Simulation summary

* Co4Cu7Al (No. 8): optPBE-vdW density of states within about 0.4 eV of the Fermi energy 0.821 states/eV per atom, spin polarisation in the vicinity of the Fermi level -50.91 %, largest single-site spin moment (m_max) 1.307 μB
* rock-salt HfN (No. 225): PBEsol compression modulus 286 GPa; vs experiment: bulk modulus = 260 GPa
* L10 CoPt: PBEsol+DMFT maximum long-time d-shell magnetic moment in the paramagnetic phase 1.232 μB, largest equal-time local magnetic moment of any d shell 1.783 μB, quasiparticle mass enhancement 2.757
* ordered In0.75Al0.25N (No. 38), neutral In vacancy defect (site 2 of 2), relative to the pure elements, supercell of 32 atoms: SevenNet-l3i5 (machine-learned potential) E_f 6.06 eV
* In3AlP2SbAs (No. 8): MACE-MPA-0 (machine-learned potential) compression modulus 60 GPa
* HfZrO4 (I41/a): SevenNet-l3i5 (machine-learned potential) V/N 11.5 A^3/atom
* NbMnFeAl (No. 216), (110) facet, 10.4 Å thick film: r2SCAN (remark: doubtful) work function 4.50 eV
* Cu3Au-type MnNi3, Li substitutional on Mn, substituted fraction x = 1/8: PET-OMat-S (machine-learned potential) substitutional energy 0.50 eV
* HfTiS2Se2 (No. 6), two-dimensional (2D) nanosheet, 2-layer slab: r2SCAN+D3(BJ) mean NN distance 2.500 Å, distance between the outermost atomic planes 9.063 Å, average spacing between adjacent layers 5.929 Å
* spinel ZnGa2O4 (Fd-3m), Rh substituting for Zn, 1 in 4: HSE06 (remark: doubtful: it includes the strain energy of another functional's geometry) substitutional energy 3.53 eV
* Mg4PdBi (C2/c): r2SCAN cell parameter a 8.081 Å, lattice parameter b 12.68 Å, lattice parameter c 5.613 Å, mass density 4.987 g/cm3, mean NN distance 2.727 Å, β (conventional cell) 107.2 degrees
* Fe2Co3 (No. 166), (0001) facet, 8.1 Å thick film: SevenNet-l3i5 (machine-learned potential) surface energy γ 2.45 J m⁻²